Relaxed structures from a DFT study of interstitial Ta in HfZrO4 (Cmmm)

They can include metastable forms and reference structures, such as a clean host or a free molecule. Learned potentials proposed many of the starting structures, and made any amorphous part.

A periodic cell (Hf12O48TaZr12, charge -1, net moment 2 μB), relaxed in DD-RSH-CAM:
73
Lattice="6.855 -6.8707 0 -6.855 -6.8707 0 0 0 -9.7154" pbc="T T T"
Hf -3.365 -10.317 -9.712
O 1.365 -10.273 -9.69
Hf 3.423 -10.302 -9.707
O -1.31 -10.228 -9.711
O 4.757 -6.96 -9.712
O -4.759 -6.905 -9.693
Hf 0.024 -6.883 -9.707
O 2.083 -6.908 -9.69
Hf 6.811 -6.868 -9.712
O 1.351 -3.41 -9.694
O -0.032 -12.409 -8.097
Zr 0.002 -10.298 -8.097
O -3.428 -8.986 -8.097
O 3.439 -8.996 -8.096
O 0.009 -8.188 -8.097
Zr -3.4 -6.902 -8.097
Zr 3.445 -6.887 -8.096
O -0.028 -5.541 -8.096
O -3.379 -4.773 -8.097
O 3.479 -4.776 -8.096
Zr -0.008 -3.412 -8.096
O 0.02 -1.328 -8.097
Hf -3.364 -10.317 -6.481
O 1.365 -10.277 -6.503
Hf 3.423 -10.302 -6.486
O -1.309 -10.225 -6.481
O -2.086 -6.986 -6.466
O 4.757 -6.957 -6.482
O -4.759 -6.904 -6.5
Hf 0.024 -6.883 -6.486
O 2.082 -6.912 -6.503
Hf 6.812 -6.868 -6.481
O 1.352 -3.409 -6.5
O -1.321 -3.328 -6.466
O -0.07 -5.44 -4.993
O -3.337 -4.874 -4.993
O -0.002 -12.417 -4.916
Zr -3.477 -6.972 -4.892
O 3.449 -4.768 -4.916
Zr 0.071 -3.342 -4.891
Zr 0.067 -10.282 -4.786
O -3.434 -9.02 -4.82
Zr 3.379 -6.905 -4.785
O 0.026 -1.295 -4.821
O 3.315 -9.115 -4.695
O 0.133 -8.07 -4.694
Hf -0.014 -13.614 -3.238
O 1.482 -10.762 -3.238
O -1.354 -10.425 -3.24
Ta 1.724 -8.592 -3.238
O -4.752 -6.839 -3.239
O 4.801 -6.76 -3.238
O -2.161 -6.738 -3.239
Hf -0.134 -6.46 -3.239
O 1.966 -6.423 -3.24
Hf -3.273 -3.855 -3.239
O -1.246 -3.577 -3.239
Hf 3.462 -3.571 -3.24
O 1.345 -3.476 -3.239
O 3.315 -9.115 -1.784
O 0.132 -8.07 -1.783
Zr 0.068 -10.28 -1.693
O -3.433 -9.02 -1.657
Zr 3.381 -6.903 -1.692
O 0.027 -1.294 -1.657
O -0.001 -12.417 -1.562
Zr -3.478 -6.972 -1.587
O 3.45 -4.768 -1.562
Zr 0.07 -3.342 -1.587
O -0.071 -5.44 -1.485
O -3.338 -4.874 -1.485
O -2.087 -6.986 -0.012
O -1.321 -3.328 -0.012

A periodic cell (Hf12O48TaZr12, charge -1), relaxed in DD-RSH-CAM:
73
Lattice="6.855 -6.8707 0 -6.855 -6.8707 0 0 0 -9.7154" pbc="T T T"
O 1.376 -10.283 -9.689
O -1.293 -10.236 -9.714
O -4.775 -6.907 -9.695
Hf 0.001 -6.867 -9.708
O 2.071 -6.901 -9.689
O 4.741 -6.95 -9.714
Hf -3.408 -3.447 -9.708
O 1.367 -3.409 -9.695
O -0.036 -12.402 -8.097
Zr 0.013 -10.287 -8.097
O -3.416 -8.999 -8.097
O 3.45 -9.006 -8.096
O -0.002 -8.179 -8.097
Zr -3.417 -6.914 -8.098
Zr 3.435 -6.897 -8.096
O -0.034 -5.529 -8.097
O -3.373 -4.786 -8.097
O 3.484 -4.783 -8.096
Zr 0.009 -3.4 -8.097
O 0.009 -1.316 -8.096
Hf -3.352 -10.332 -6.476
O 1.376 -10.284 -6.504
O -1.293 -10.235 -6.479
O -2.105 -6.972 -6.468
O -4.774 -6.905 -6.498
Hf 0 -6.867 -6.485
O 2.071 -6.902 -6.504
O 4.741 -6.949 -6.479
Hf 6.8 -6.854 -6.476
Hf -3.408 -3.447 -6.485
O 1.367 -3.407 -6.499
O -1.302 -3.343 -6.468
O -0.065 -5.439 -4.978
O -3.341 -4.875 -4.978
O -0.015 -12.406 -4.905
Zr -3.495 -6.973 -4.885
O 3.461 -4.779 -4.904
Zr 0.088 -3.341 -4.884
Zr 0.09 -10.252 -4.803
O -3.422 -9.025 -4.827
Zr 3.355 -6.935 -4.801
O 0.014 -1.289 -4.827
O 3.369 -9.117 -4.73
O 0.081 -8.068 -4.731
Hf -0.037 -13.617 -3.238
O 1.474 -10.741 -3.24
O -1.313 -10.363 -3.239
Ta 1.724 -8.593 -3.24
O -4.778 -6.855 -3.239
O -2.18 -6.754 -3.239
O 4.761 -6.822 -3.239
Hf -0.155 -6.496 -3.239
O 1.974 -6.444 -3.238
Hf -3.252 -3.818 -3.239
O -1.228 -3.56 -3.239
Hf 3.484 -3.568 -3.239
O 1.371 -3.46 -3.239
Zr 0.092 -10.25 -1.677
O 3.366 -9.117 -1.747
O -3.421 -9.025 -1.651
O 0.079 -8.068 -1.748
Zr 3.358 -6.933 -1.675
O 0.014 -1.289 -1.651
O -0.014 -12.406 -1.573
Zr -3.495 -6.973 -1.593
O 3.463 -4.779 -1.573
Zr 0.088 -3.341 -1.593
O -0.066 -5.439 -1.5
O -3.342 -4.875 -1.5
Hf -3.352 -10.331 -0.002
O -2.105 -6.971 -0.01
Hf 6.8 -6.853 -0.002
O -1.303 -3.342 -0.01

A periodic cell (Hf12O48TaZr12, charge +5), relaxed in HSE06 with forces of up to 0.18 eV/Å left:
73
Lattice="6.855 -6.8707 0 -6.855 -6.8707 0 0 0 -9.7154" pbc="T T T"
Hf -3.481 -10.239 -9.656
O -2.107 -6.771 -9.687
O -1.285 -3.516 -9.687
O -1.361 -10.294 -9.611
Hf -6.76 -6.93 -9.647
O 4.839 -6.879 -9.574
Hf -0.129 -6.655 -9.641
Hf -3.269 -3.629 -9.641
O 0.111 -12.335 -8.151
O 3.433 -9.025 -8.157
O 0.024 -8.131 -8.159
Zr 0.052 -10.218 -8.066
Zr -3.448 -6.923 -8.055
Zr 3.403 -6.936 -8.067
O 0.093 -5.49 -8.05
O -3.483 -4.798 -8.053
O 3.358 -4.821 -8.146
Zr 0.052 -3.364 -8.053
O -3.41 -9.003 -8.046
O 0.025 -1.281 -8.036
Hf 0.005 -13.598 -6.476
O -1.266 -10.299 -6.479
Hf 3.457 -10.269 -6.481
O 1.358 -10.201 -6.476
O 2.098 -6.958 -6.476
O -4.769 -6.867 -6.478
O -2.087 -6.874 -6.477
Hf 0.002 -6.887 -6.477
O 4.728 -6.855 -6.479
Hf 3.451 -3.548 -6.478
O -1.31 -3.412 -6.478
O 1.378 -3.418 -6.478
Zr 0.046 -10.217 -4.889
O -3.408 -9.004 -4.909
Zr -3.45 -6.925 -4.9
Zr 3.411 -6.935 -4.892
O 0.091 -5.488 -4.906
O -3.481 -4.797 -4.904
Zr 0.055 -3.362 -4.902
O 0.024 -1.281 -4.918
O 0.108 -12.332 -4.804
O 3.438 -9.027 -4.799
O 0.022 -8.129 -4.794
O 3.36 -4.82 -4.808
O 4.839 -6.88 -3.377
O -1.359 -10.292 -3.339
Hf -3.48 -10.241 -3.298
Hf -6.76 -6.928 -3.309
O -2.108 -6.768 -3.268
Hf -0.132 -6.651 -3.315
Hf -3.266 -3.632 -3.314
O -1.283 -3.517 -3.268
O -4.732 -6.904 -3.216
O 1.34 -3.365 -3.224
O 1.361 -10.01 -2.971
O 2.12 -7.14 -2.979
O -0.276 -12.493 -1.619
Zr -0.428 -10.529 -1.616
O -3.333 -8.978 -1.619
O 3.628 -8.984 -1.618
Ta 1.751 -8.545 -1.627
O -0.141 -8.157 -1.62
Zr -3.415 -6.91 -1.62
Zr 4 -6.615 -1.618
O 0.052 -5.498 -1.619
O -3.441 -4.786 -1.619
O 3.599 -4.701 -1.619
Zr 0.03 -3.379 -1.619
O -0.065 -1.309 -1.621
O 1.356 -10.013 -0.274
O 2.121 -7.139 -0.262
O -4.732 -6.905 -0.024
O 1.339 -3.364 -0.015

A periodic cell (Hf12O48TaZr12, charge +5), relaxed in DD-RSH-CAM:
73
Lattice="6.855 -6.8707 0 -6.855 -6.8707 0 0 0 -9.7154" pbc="T T T"
Hf -3.478 -10.236 -9.657
O -2.117 -6.783 -9.69
O -1.275 -3.504 -9.69
O -1.355 -10.292 -9.623
Hf -6.764 -6.931 -9.648
O 4.831 -6.875 -9.592
Hf -0.143 -6.662 -9.645
Hf -3.255 -3.621 -9.645
O 0.02 -8.13 -8.152
O 0.101 -12.34 -8.147
Zr 0.039 -10.218 -8.067
O 3.439 -9.026 -8.15
Zr -3.446 -6.92 -8.051
Zr 3.417 -6.935 -8.068
O 0.077 -5.494 -8.057
O -3.468 -4.793 -8.059
O 3.366 -4.815 -8.144
Zr 0.051 -3.367 -8.052
O -3.411 -9.003 -8.049
O 0.025 -1.282 -8.041
Hf 0.012 -13.607 -6.478
O -1.261 -10.292 -6.478
Hf 3.453 -10.275 -6.478
O 1.348 -10.21 -6.477
O -4.765 -6.862 -6.477
O -2.089 -6.874 -6.478
Hf 0.007 -6.881 -6.477
O 2.109 -6.947 -6.477
O 4.723 -6.862 -6.479
Hf 3.445 -3.542 -6.479
O -1.306 -3.412 -6.478
O 1.372 -3.424 -6.477
Zr 0.035 -10.219 -4.887
O -3.411 -9.003 -4.906
Zr -3.447 -6.921 -4.904
Zr 3.423 -6.936 -4.891
O 0.076 -5.492 -4.899
O -3.467 -4.794 -4.897
Zr 0.052 -3.366 -4.903
O 0.024 -1.282 -4.913
O 0.1 -12.339 -4.808
O 3.442 -9.026 -4.805
O 0.018 -8.13 -4.801
O 3.37 -4.815 -4.812
O 4.831 -6.875 -3.361
O -1.353 -10.292 -3.329
Hf -3.477 -10.237 -3.297
Hf -6.764 -6.929 -3.306
O -2.118 -6.782 -3.265
Hf -0.146 -6.659 -3.311
Hf -3.254 -3.623 -3.311
O -1.274 -3.505 -3.265
O -4.732 -6.895 -3.224
O 1.341 -3.378 -3.229
O 1.36 -10.002 -2.962
O 2.121 -7.146 -2.971
O -0.26 -12.496 -1.619
Zr -0.417 -10.542 -1.617
O -3.355 -8.974 -1.62
O 3.615 -8.993 -1.619
Ta 1.751 -8.547 -1.625
O -0.128 -8.151 -1.62
Zr -3.432 -6.907 -1.619
Zr 3.971 -6.603 -1.619
O 0.033 -5.502 -1.62
O -3.425 -4.783 -1.619
O 3.608 -4.691 -1.619
Zr 0.045 -3.381 -1.62
O -0.043 -1.312 -1.62
O 1.356 -10.005 -0.281
O 2.122 -7.148 -0.269
O -4.732 -6.895 -0.016
O 1.34 -3.377 -0.01

A periodic cell (Hf12O48TaZr12, charge +4, atomic moments summing to 0.8 μB), relaxed in r2SCAN with forces of up to 0.12 eV/Å left:
73
Lattice="6.855 -6.8707 0 -6.855 -6.8707 0 0 0 -9.7154" pbc="T T T"
O 1.37 -10.427 -9.714
O -1.285 -10.316 -9.714
Hf -3.403 -10.217 -9.713
Hf -0.019 -6.986 -9.714
O -2.136 -6.888 -9.713
O 2.049 -6.856 -9.714
O 4.762 -6.864 -9.713
Hf 6.832 -6.859 -9.713
O -4.791 -6.776 -9.714
Hf -3.399 -3.473 -9.714
O -1.328 -3.469 -9.713
O 1.384 -3.475 -9.713
Zr 0.051 -10.391 -8.115
O -3.518 -8.932 -8.062
O 3.366 -8.949 -8.147
O 0.096 -8.272 -8.063
Zr -3.473 -6.812 -8.114
Zr 3.384 -6.812 -8.133
O -0.008 -5.605 -8.131
O 3.441 -4.728 -8.131
Zr 0.049 -3.52 -8.133
O 0.067 -1.382 -8.146
O -0.016 -12.49 -8.034
O -3.406 -4.713 -8.034
O -1.382 -10.286 -6.583
O -2.039 -6.918 -6.583
Hf 3.567 -10.114 -6.545
O 4.735 -6.982 -6.506
Hf 0.057 -6.863 -6.523
O 2.09 -6.821 -6.459
O 1.343 -3.512 -6.459
Hf 3.376 -3.47 -6.523
O -1.301 -3.349 -6.505
Hf -0.133 -0.217 -6.545
O 1.385 -10.572 -6.273
O -4.807 -6.63 -6.272
O -0.209 -12.49 -4.855
Zr -0.394 -10.156 -4.856
O -3.325 -9.025 -4.856
O 3.391 -8.948 -4.856
O -0.097 -8.179 -4.856
Zr -3.028 -7.047 -4.856
Zr 3.42 -6.823 -4.856
O -0.094 -5.589 -4.856
Ta -5.138 -5.166 -4.854
O -3.213 -4.712 -4.856
O 3.526 -4.743 -4.855
Zr 0.013 -3.508 -4.855
O 0.042 -1.383 -4.855
O 1.386 -10.572 -3.438
O -4.808 -6.63 -3.437
O 2.09 -6.821 -3.252
O 1.343 -3.512 -3.252
Hf 3.566 -10.113 -3.166
O 4.735 -6.983 -3.206
Hf 0.057 -6.863 -3.188
Hf 3.376 -3.469 -3.188
O -1.302 -3.349 -3.206
Hf -0.134 -0.218 -3.165
O -1.382 -10.285 -3.128
O -2.039 -6.917 -3.128
O -0.017 -12.49 -1.677
O -3.405 -4.713 -1.678
Zr 0.05 -10.391 -1.597
O -3.517 -8.932 -1.648
O 3.367 -8.949 -1.565
O 0.096 -8.271 -1.649
Zr -3.471 -6.812 -1.597
Zr 3.384 -6.811 -1.578
O -0.008 -5.605 -1.58
O 3.442 -4.728 -1.58
Zr 0.048 -3.521 -1.578
O 0.066 -1.383 -1.565

A periodic cell (Hf12O48TaZr12, charge -2, atomic moments summing to 0.8 μB), relaxed in r2SCAN with forces of up to 0.15 eV/Å left:
73
Lattice="6.855 -6.8707 0 -6.855 -6.8707 0 0 0 -9.7154" pbc="T T T"
O 3.379 -9.156 -8.257
O 0.066 -8.029 -8.257
Zr 0.09 -10.231 -8.194
Zr 3.36 -6.952 -8.192
O -3.43 -9.044 -8.145
Zr -3.497 -6.991 -8.064
Zr 0.089 -3.323 -8.065
O 0.025 -1.27 -8.146
O 0.009 -12.398 -8.025
O 3.441 -4.786 -8.024
O -0.09 -5.425 -7.948
O -3.318 -4.889 -7.948
Hf -3.35 -10.33 -6.478
O -1.32 -10.206 -6.474
O -2.086 -7.002 -6.49
O 4.767 -6.983 -6.474
Hf 0.008 -6.877 -6.473
Hf 6.796 -6.853 -6.478
Hf -3.415 -3.438 -6.473
O -1.321 -3.312 -6.491
O 1.399 -10.255 -6.444
O -4.788 -6.911 -6.449
O 2.049 -6.924 -6.444
O 1.38 -3.406 -6.45
O -0.043 -12.403 -4.858
Zr 0.013 -10.286 -4.858
O -3.436 -9.001 -4.858
O 3.46 -9.011 -4.858
O -0.012 -8.174 -4.859
Zr -3.405 -6.912 -4.858
Zr 3.434 -6.899 -4.858
O -0.047 -5.532 -4.858
O -3.361 -4.782 -4.858
O 3.49 -4.782 -4.857
Zr -0.003 -3.402 -4.857
O 0.028 -1.313 -4.858
O 1.399 -10.261 -3.273
O -4.788 -6.908 -3.266
O 2.048 -6.931 -3.272
O 1.381 -3.403 -3.267
Hf -3.349 -10.331 -3.238
O -1.32 -10.202 -3.242
O -2.086 -7.003 -3.225
O 4.767 -6.98 -3.243
Hf 0.008 -6.876 -3.243
Hf 6.797 -6.855 -3.239
Hf -3.415 -3.437 -3.243
O -1.321 -3.312 -3.225
O -0.088 -5.425 -1.768
O -3.317 -4.889 -1.769
O 0.006 -12.399 -1.692
Zr -3.497 -6.991 -1.653
O 3.439 -4.786 -1.691
Zr 0.09 -3.324 -1.653
O -3.433 -9.044 -1.57
O 0.024 -1.271 -1.571
Zr 0.088 -10.234 -1.525
O 3.382 -9.156 -1.458
O 0.069 -8.029 -1.46
Zr 3.358 -6.954 -1.523
Hf -0.027 -13.567 0
O 1.533 -10.776 0.001
O -1.37 -10.46 -0.002
Ta 1.724 -8.593 0
O -4.78 -6.837 0
O -2.177 -6.734 -0.001
O 4.818 -6.726 0.001
Hf -0.163 -6.439 0
O 1.915 -6.41 -0.001
Hf -3.244 -3.875 -0.001
O -1.23 -3.58 0
Hf 3.474 -3.618 -0.001
O 1.373 -3.477 -0.001
